First-principles data

TiW2B6 [R-3m] was studied in r2SCAN, where its near-Fermi-level density of states (DOS, window half-width ≈ 0.2 eV) equals 0.382 states/eV per atom. the Mn-Fe-Co-Ni compound MnFe₂Co₄Ni₅ [Pmmm] was studied in MACE-MPA-0 (machine-learned potential), where its atomic volume equals 11.3 A^3/atom. A sheet of TiWS2Se2 was studied in PBEsol, where its mean nearest-neighbour distance equals 2.447 Å, its vertical height h between the lowest and highest atoms equals 3.335 Å, its unit cell dimension a equals 3.246 Å, its b-axis lattice constant equals 5.725 Å and its mean distance d_avg of the 6 nearest atoms from the Ti site equals 2.494 Å. the Fe-Pd-Ag compound Fe₂Pd₃Ag₃ [P4mm] was studied in LAK, where its net spin moment equals 0.96 μ_B/atom. Within PBEsol, L12 Zn₃Ti is found to have a lowest ω_opt(Γ) (< 0 if imaginary) of 141.8 cm-1. TaMoS4 [P-6m2] (-2.4% biaxial strain in the (0001) plane) was studied in PBE+D3(BJ), where its perpendicular strain ε_⊥ along the (0001) normal equals 0.622 %. the Ag-Cu-Bi compound Ag₃Cu₃Bi₂ [Pmm2] (-3% biaxial strain in the (001) plane) was studied in PBE, where its near-Fermi-level density of states (DOS, window half-width ≈ 0.2 eV) equals 0.403 states/eV per atom, its E(ε) − E(0) equals 9.142 meV/atom and its average in-plane normal stress (+ tensile, − compressive) equals -2.680 GPa. Within PBE, the Ti-Ta-Al compound TiTa₂Al₉ [Fmmm] is found to have a computed band gap of 0.00 eV. Sc2AlIn3N6 [C2/m] was studied in HSE06, where its computed min. direct gap equals 3.479 eV. the magnesium zinc oxide MgZn₃O₄ [P4̄m2] (+3% uniaxial strain along [110]) was studied in PBE0+D3(BJ), where its computed min. direct gap equals 3.598 eV. Experimentally, Mg0.25Zn0.75O (alloy, wurtzite, P63mc) has a band gap of 3.8 eV (film, 300 K, optical absorption). wolframite-type WFeO₄ (+0.75% shear strain between [100] and [010]) was studied in PBEsol, where its net spin moment equals 0.67 μ_B/atom. the hafnium titanium nitride HfTiN₂ [P4/mmm] was studied in PBE, where its unit cell dimension a equals 3.127 Å, its c-axis lattice parameter equals 4.404 Å, its volumetric mass density equals 9.809 g/cm³ and its mean nearest-neighbour distance equals 2.202 Å. Within r2SCAN, FeCoPtNi [Pmm2] (-1.6% uniaxial strain along [010]) is found to have a computed band gap of 0.00 eV. the Ni-Pd compound Ni₃Pd [Pm3̄m] (on the lattice of PdPt3) was studied in PBEsol, where its near-Fermi-level density of states (DOS, window half-width ≈ 0.2 eV) equals 2.153 states/eV per atom, its spin polarization near E_F equals -84.31 %, its Hill-averaged shear modulus G_H equals 35.44 GPa, its E_Hill equals 82.17 GPa, its elastic stiffness constant C11 equals 76.21 GPa and its elastic stiffness constant C12 equals 22.15 GPa. Within LDA+U, the barium lead tin oxide BaPbSn₂O₆ [P4/mmm] (remark: doubtful) is found to have a directional harmonic mean hole mass ⟨1/m_h*⟩⁻¹ of 1.401 mₑ. Within rev-vdW-DF2, B₂NAs [P6̄m2] is found to have an atomic volume of 13.4 A^3/atom.